Simulation summary

Experiment gives In2Li2SiSe6 (Cc) a band gap of 2.54 eV (powder). Calculations on monoclinic In2Li2SiSe6 (Cc, #9) with HSEsol yield a theoretical band-gap energy of 2.4 eV. In the lab, As2O3 (P21/c) shows a band gap of 4.0 eV (monoclinic). Calculations on claudetite (As2O3) (P21/c) with r2SCANh yield a theoretical band-gap energy of 5.1 eV. In experiments on Tl2TeBr6 (P4/mnc), the optical gap is 2.06 eV (optical). With r2SCAN0, we obtain for tetragonal Tl2TeBr6 (P4/mnc, #128) a theoretical band-gap energy of 3.5 eV. Calculations on TlBiTe2 (R-3m) (on the r2SCAN+rVV10 structure) with LC-ωPBE yield a theoretical band-gap energy of 4.1 eV.